Task: estimate the MACE-MPA-0 (machine-learned potential) result for LaCoAs2 in P4/nmm (remark: without LO-TO splitting).
Answer: ω_max(Γ) 256 1/cm

Q: What does HSE give for Mn3CdO4 in Pmmm (on the lattice of Mg3CdO4)?
A: The highest spin magnetic moment among all atomic sites is 4.574 μB.

Task: estimate the rev-vdW-DF2 result for C6H14Te5 in #5 (3 GPa).
Answer: calculated energy gap 1.88 eV

Q: What does r²SCAN give for CoNb7 in #229?
A: The calculated energy gap is 0.00 eV.

Q: What does MACE-MPA-0 (machine-learned potential) give for MoV2Ti in #225?
A: The lowest optical-branch frequency at the BZ center (negative for an imaginary mode) is 190.0 1/cm.

Task: estimate the MACE-MPA-0 (machine-learned potential) result for AuNaSe in #67.
Answer: compression modulus 24 GPa

Task: estimate the OFR2 result for ZnPt4Hf2Mg in #166 (remark: doubtful: it includes the strain energy of another functional's geometry).
Answer: formation energy from the elements -0.94 eV per atom

Task: estimate the MACE-MPA-0 (machine-learned potential) result for Sr2SnTe3 in P-3m1.
Answer: compression modulus 36 GPa

Q: What does r²SCAN give for Pt2Si in #139?
A: The C13 is 186.6 GPa, the C33 is 262.2 GPa, the C44 is 62.75 GPa, the Poisson's ratio (Voigt–Reuss–Hill average) is 0.360, the polycrystalline longitudinal elastic wave velocity vl is 4.636 km s⁻¹ and the polycrystalline shear wave velocity is 2.165 km s⁻¹.

Task: estimate the GGA-PBEsol result for InSc2YN in #123.
Answer: N(E) within ~0.2 eV of EF 0.455 states/eV per atom

Q: What does r²SCAN give for InRh6V in #123?
A: The volume per atom is 14.3 Å^3/atom.

Task: estimate the TPSSh result for BiGaMg2O6 in #146.
Answer: volume per atom 11.0 Å^3/atom

Q: What does HSE06+D3 give for C16H4F6N2S2 in P-1?
A: The volume per atom is 12.2 Å^3/atom.
As measured, C16H4F6N2S2 (P-1) has a volume of 11.86 Å³/atom (93 K, diffraction).

Q: What does GGA-PBEsol give for CuLu2O4 in #139?
A: The theoretical density is 9.734 g/cc, the average nearest-neighbour interatomic distance is 2.068 Å, the lattice parameter a is 3.791 Å, the unit-cell parameter c is 11.34 Å and the average of the 4 shortest interatomic distances from the Lu site is 2.197 Å.

Q: What does PET-MAD-S 1.6+D3(BJ) (machine-learned potential) give for CaSbTe2F in #129?
A: The volume per atom is 26.5 Å^3/atom.

Q: What does GGA-PBEsol give for Be3Mg3Se5Te in #156?
A: The θD^el is 282.7 K.

Task: estimate the HISS result for AuNb in #123 (-1% equibiaxial strain in (001)).
Answer: calculated energy gap 0.00 eV

Task: estimate the rev-vdW-DF2 result for GeBi2Sb2Te7 in #164 (uniaxially strained by -2.25% along [11-20], zero transverse strain).
Answer: average nearest-neighbour interatomic distance 3.036 Å, shortest Bi–X distance (X in the first shell) 3.057 Å and distance from bismuth to the furthest atom in its first coordination sphere 3.249 Å

Q: What does r²SCAN give for Cu6Pt in #148?
A: The calculated energy gap is 0.00 eV.

Task: estimate the PBEsol+DMFT result for InNi2Pd in #123 (+2% equibiaxial strain in (001)).
Answer: maximum long-time d-shell magnetic moment in the paramagnetic phase 0.307 μB, largest equal-time local magnetic moment of any d shell 1.008 μB and ratio of the quasiparticle effective mass to the band mass 2.213

Q: What does evGW0@r²SCAN give for KRb3Li4Te4 in Amm2?
A: The calculated energy gap is 3.86 eV.

Task: estimate the rev-vdW-DF2 result for ordered WS0.75Se1.25 in #6 ((001) biaxial strain, ε∥ = +1.6%, ε⊥ = 0) (remark: doubtful).
Answer: me* 0.48 m_e

Q: What does PBEsol+SOC give for paramontroseite VO2?
A: The N(E) within ~0.4 eV of EF is 0.525 states/eV per atom, the highest spin magnetic moment among all atomic sites is 1.021 μB and the magnitude of the largest atomic orbital magnetic moment is 0.025 μB.

Q: What does PET-MAD-S 1.6+D3(BJ) (machine-learned potential) give for CdHg2Zn2Se5 in R3m (R3m order with 12% unlike pairs)?
A: The G_VRH is 17.95 GPa, the polycrystalline Young's modulus (Hill) is 48.44 GPa, the C11 is 78.61 GPa, the C12 is 39.24 GPa, the C13 is 37.64 GPa and the C33 is 98.70 GPa.

Task: estimate the rVV10 result for CrTeBr in C2/m (remark: without LO-TO splitting).
Answer: ω_max(Γ) 248 1/cm

Q: What does r²SCAN+rVV10 give for CdGeAl2O5 in #156?
A: The volume per atom is 11.0 Å^3/atom.

Q: What does r²SCAN give for Pb2MgCdSn2Se6 in C2?
A: The volume per atom is 26.4 Å^3/atom.

Q: What does BEEF-vdW give for InTi2ScN in #123?
A: The formation energy from the elements is -0.87 eV per atom.

Task: estimate the rSCAN result for TaW2B4 in Immm (+3.38% shear strain between [100] and [010]).
Answer: N(E) within ~0.2 eV of EF 0.299 states/eV per atom, E_strain 9.170 meV atom⁻¹ and shearing stress 8.810 GPa

Task: estimate the r²SCAN result for SiSe2 in P6322.
Answer: volume per atom 34.0 Å^3/atom
Experiment gives SiSe2 (Ibam) a volume of 28.25 Å³/atom (diffraction).

Q: What does vdW-DF-cx give for C9H5N in #2 (remark: doubtful)?
A: The me* is 2.34 m_e.

Task: estimate the GGA-PBEsol result for Pb6S5Se in #12.
Answer: formation energy from the elements -0.55 eV per atom